At the PET-OMat-S+D3(BJ) (machine-learned potential) level, TeBiBr [P3m1] shows an enthalpy of formation of -0.60 eV per atom. As measured, TeBiBr (P3m1) has a formation enthalpy of -127.2 kJ/mol (298 K, from decomposition vapour pressure data).
At the HSE06 hybrid DFT level, PtZn2 [I4/mmm] shows a calculated band gap of 0.00 eV.
According to EAM (force field), Ti [P6/mmm] has a V/N of 18.1 Å^3/atom. In the lab, Ti (P63/mmc) shows a volume of 17.66 Å³/atom (diffraction).
At the r²SCAN+rVV10 level, CaNiCu2 [R3m] shows a near-Fermi-level density of states (DOS, window half-width ≈ 0.2 eV) of 0.431 states/eV per atom and a mean Fermi velocity ⟨v_F⟩ of 5.820 10⁵ m/s.
At the DFT (PBEsol) level, LuAg2 [I4/mmm] (remark: without LO-TO splitting) shows an ω_max(Γ) of 142 1/cm.
At the LAK level, NaLiSeO4 [F-43m] shows an enthalpy of formation of -1.40 eV per atom.
According to DFT (PBEsol), La4N3 [I4/mmm] has a lowest Γ-point phonon frequency excluding acoustic modes (imaginary reported as negative) of 90.68 1/cm, a 300 K lattice-scattering resistivity in the basal plane of 34.27 μΩ·cm, a c-axis resistivity due to electron-phonon scattering at 300 K of 53.53 μΩ·cm, an electron-phonon coupling constant λ of 0.562 and an electron mean free path (EMFP) at 300 K of 4.268 nm.
According to DFT (PBEsol), Ba2ZnO2Br2 [C2/m] has a calculated minimum direct band gap of 3.871 eV.
At the r2SCAN meta-GGA level, CaSn5Te6 [C2/m] shows a lowest Γ-point phonon frequency excluding acoustic modes (imaginary reported as negative) of -27.46 1/cm.
At the r2SCAN meta-GGA level, Ir2MnGa [P4/mmm] (keeping the Ir2ZnGa lattice) (remark: without LO-TO splitting) shows an ω_max(Γ) of 291 1/cm.
At the HSE06 hybrid DFT level, Rb3Cl2Br [P-3m1] shows an enthalpy of formation of -2.01 eV per atom.
At the PET-OMat-S (machine-learned potential) level, LaAu2Sn2 [P21/m] (remark: without LO-TO splitting) shows an ω_max(Γ) of 177 1/cm.
At the r2SCAN meta-GGA level, In4BAs3Sb2 [R3m] shows a V/N of 28.3 Å^3/atom.
At the DFT-LDA level, Ni3Si [Fm-3m] shows a near-Fermi-level density of states (DOS, window half-width ≈ 0.2 eV) of 0.653 states/eV per atom and a mean Fermi velocity ⟨v_F⟩ of 4.607 10⁵ m/s.
According to PET-OMat-S+D3(BJ) (machine-learned potential), ZnGa2Se3S [Cm] has a bulk modulus K of 46 GPa.
At the DFT (PBEsol) level, GeSiN2O [Cm] shows a V/N of 12.9 Å^3/atom.
At the r2SCAN meta-GGA level, MgCd2S2Te [P3m1] shows a calculated minimum direct band gap of 0.616 eV.
According to HISS, SrSnO3 [C2/m] has a calculated band gap of 4.74 eV. In experiments on SrSnO3 (Pnma), the band gap is 3.9 eV (powder, 295 K, UV-Vis-NIR reflectance).
At the r2SCAN meta-GGA level, Ru2Cu [P-6m2] shows a D_calc of 11.18 g/cc, an average nearest-neighbor distance ⟨d_NN⟩ of 2.614 Å, a lattice parameter along the a axis of 2.671 Å, a lattice constant c of 12.78 Å and an average nearest-neighbor distance at the 12-coordinate Cu site of 2.659 Å.
At the r2SCAN meta-GGA level, K2MgZnSTe2 [Cm] shows an enthalpy of formation of -1.17 eV per atom.
At the MACE-MPA-0 (machine-learned potential) level, ordered Mg0.5Hg0.25Zn0.25Te0.5S0.5 [Fmm2] shows a v_t (polycrystal) of 1.863 km s⁻¹ and a θ_D from elastic constants of 203.1 K.
According to DFT (PBEsol), CuInSiTe3Se [P1] has a lowest Γ-point phonon frequency excluding acoustic modes (imaginary reported as negative) of 54.34 1/cm.
At the r2SCAN meta-GGA level, Zn6Ag2B [Fm-3m] shows a D_calc of 7.853 g/cc, an average nearest-neighbor distance ⟨d_NN⟩ of 2.289 Å, a lattice parameter along the a axis of 8.059 Å and an average distance from the Zn site to the atoms in its nearest-neighbour shell of 2.128 Å.
According to r2SCAN meta-GGA, La2S2Te [Immm] has a lowest Γ-point phonon frequency excluding acoustic modes (imaginary reported as negative) of 32.30 1/cm.
According to TM, Si2SeO3 [C2] (remark: doubtful: the cell and its end members may not have kept one structure) has an E_mix (ref. SiO2 and SiSe2, both I-42d) of 80.56 meV/atom.
According to DD-r²SCANH, ordered Cd0.25Zn0.75S0.75Te0.25 [P3m1] (+0.75% uniaxial deformation along [1-100]) has a calculated minimum direct band gap of 1.549 eV.
According to r2SCAN meta-GGA, Zr3HfCN3 [I4mm] has a room-temperature resistivity of 15.0 μΩ·cm.
At the PBEsol+U level, SrGeF6 [R-3m] shows a total (electronic + ionic) dielectric constant of 12.4.
According to HSE06 hybrid DFT, BaO [P6_3/mmc] (pressurized to 6 GPa) has a calculated minimum direct band gap of 3.419 eV. In experiments on BaO (NaCl type, Fm-3m) at ambient pressure, the smallest direct gap is 3.98 eV (single crystal, 2 K, direct gap at X point).
At the TASK level, Sr2Al3Ge [P-6m2] shows a near-Fermi-level density of states (DOS, window half-width ≈ 0.2 eV) of 0.337 states/eV per atom.
According to G0W0+BSE, GaCl3 [P-1] has a ground-state direct-exciton binding energy of 1.661 eV, an energy of the first bright exciton of 5.785 eV and a real part of the complex refractive index at 589 nm with excitonic effects of 1.703.
According to LAK, ordered Zr0.25Ti0.75C [Cmmm] has a near-Fermi-level density of states (DOS, window half-width ≈ 0.2 eV) of 0.125 states/eV per atom.